Calculations on Ni5Cu2Au2 (Immm) with EAM (force field) yield a transverse sound velocity v$_t$ of the polycrystalline aggregate of 1.868 km s⁻¹ and a Θ$_D$ (elastic) of 270.1 K. With PBEsol, we obtain for a (1 0 0) slab of thallium gallium selenide (TlGaSe$_2$) (I4/mcm, no. 140) (15.9 Å film) a surface energy of 0.20 J m⁻². With PBEsol+DMFT, we obtain for iron nickel germanide (FeNi$_6$Ge) (P4/mmm, no. 123) a largest paramagnetic-state d-shell local moment at long times of 2.566 μB and a largest instantaneous d-shell magnetic moment of 2.781 μB. Calculations on a (10-10) slab of cesium manganese bromide (CsMnBr$_3$) (P6$_3$/mmc, no. 194) (6.5 Å film) with HISS (remark: not the ground state) yield a net magnetization of 1.00 Bohr magnetons per atom. Calculations on Co2 Ga2 Hf2 Ir1 Rh1 (P-4m2, no. 115) with OFR2 (remark: doubtful: it includes the strain energy of another functional's geometry) yield a HfRhCoGa–HfIrCoGa mixing energy (F-43m endmembers as reference) of -1.046 meV/atom. Calculations on a neutral O vacancy (site 2 of 2) in Mn3WO6 (R3) (40-atom cell) with PBEsol yield a net spin magnetic moment per cell of 20 μB and a largest local magnetic moment (spin contribution) of 4.012 μB. Calculations on V substituting for Zr (site 2 of 2) in Y4Zr3O12 (P-1) (1 in 6) with PBEsol yield a net spin magnetic moment per cell of 1 μB and a largest local magnetic moment (spin contribution) of 0.788 μB. With HSE06, we obtain for a neutral vacant vanadium site (site 1 of 3) in C1 Si6 V10 (P-31m, no. 162) (34-atom cell, from the pure elements) (remark: doubtful: it includes the strain energy of another functional's geometry) a defect formation energy of 2.33 eV. With PBEsol, we obtain for a Rh-on-Ca substitution in scheelite-type CaMoO$_4$ (1 in 8) a net spin magnetic moment per cell of 3 μB and a largest local magnetic moment (spin contribution) of 2.162 μB. Calculations on a (10-10) slab of NiIn$_6$Bi$_2$ intermetallic (P-62m, no. 189) (6.9 Å film) with r2SCAN yield an avg. NN distance r$_{NN}$ of 2.837 Å, a geometric slab thickness excluding atomic radii of 4.648 Å and a closest atom–atom distance of 2.724 Å. With HSE12, we obtain for a Cr-on-Mo substitution (site 2 of 3) in Nb$_9$Mo$_7$ intermetallic (Pm-3m, no. 221) (1 in 14) a D(E) averaged from about 0.4 eV below to about 0.4 eV above E$_F$ of 0.633 states/eV per atom. With r2SCAN+SOC, we obtain for the (100) surface of Ta5Ga3 (I4/mcm) (10.2 Å film) (remark: doubtful: it includes the strain energy of another functional's geometry) a surface energy of 2.79 J m⁻². Calculations on Pd substituting for Na in NaAlPb2O6 (R3) (1 in 4) with AM05 (remark: doubtful: it includes the strain energy of another functional's geometry) yield a substitution energy E$_{sub}$ of 3.42 eV. Calculations on a neutral vacant Hf site in ordered Hf$_{0.5}$Ti$_{0.5}$CoCuAl (P-4m2, no. 115) (32-atom cell) with r2SCAN (remark: doubtful) yield a mean radial displacement of the defect's first coordination shell (positive outward) of -0.257 Å and a largest displacement magnitude among host-lattice atoms of 0.976 Å. With MACE-MPA-0 (machine-learned potential), we obtain for SrRuAgP (P4/nmm) a modulus of rigidity (Hill average) of 21.82 GPa, a Young's modulus E in the Hill approximation of 58.24 GPa, a stiffness matrix element C11 of 128.4 GPa, a stiffness matrix element C12 of 62.32 GPa, a stiffness matrix element C13 of 31.81 GPa and a stiffness matrix element C33 of 65.26 GPa. Calculations on the (110) surface of CuV2O6 (P-1) (6.4 Å film) with HISS yield an ionisation energy of 9.53 eV. Calculations on Mg2Zn2S3Se (P4/mmm) with rMS-RPBEl yield a D(E) averaged from about 0.4 eV below to about 0.4 eV above E$_F$ of 0.132 states/eV per atom. With PBEsol, we obtain for a neutral In-on-P antisite (site 2 of 5) in In5AlP5Sb (P3m1) (48-atom cell, from the pure elements) a defect formation energy of 2.53 eV. With MS0, we obtain for a (1 0 1) slab of magnesium cobalt boride (MgCoB) (P4/nmm, no. 129) (11.9 Å film) (remark: doubtful: it includes the strain energy of another functional's geometry) a surface energy of 2.16 J m⁻². With r2SCAN, we obtain for calcium arsenide (CaAs$_2$) (P2$_1$/m, no. 11) a bulk modulus B of 51 GPa. With PBEsol, we obtain for a neutral Bi-on-Sb antisite in zirconium bismuth antimonide (Zr$_6$BiSb) (Pm-3, no. 200) (32-atom cell, from the pure elements) a defect formation energy of 0.76 eV. With MGGAC, we obtain for the (100) surface of VWRu (P4/nmm) (6.1 Å film) a D(E) averaged from about 0.2 eV below to about 0.2 eV above E$_F$ of 1.032 states/eV per atom. As measured, V3B2 (P4/mbm) has a volume of 10.02 Å³/atom (diffraction). Calculations on vanadium boride (V$_3$B$_2$) (Cmcm, no. 63) with MACE-MPA-0 (machine-learned potential) (remark: doubtful: it relaxed to a cell whose proportions differ from the given one's by over 8%) yield a volume per atom of 10.3 A^3/atom. Calculations on an In-on-Mn substitution (site 2 of 2) in Mn1 Sb2 Te4 (P-1, no. 2) (1 in 4) with HSE06 (remark: not the ground state; doubtful: the moment doesn't fit the electron count, so bands are partly filled on this k-mesh) yield a calculated energy separation between the highest filled and lowest empty states of 0.000 eV, a net spin magnetic moment per cell of 15 μB and a largest local magnetic moment (spin contribution) of 4.409 μB.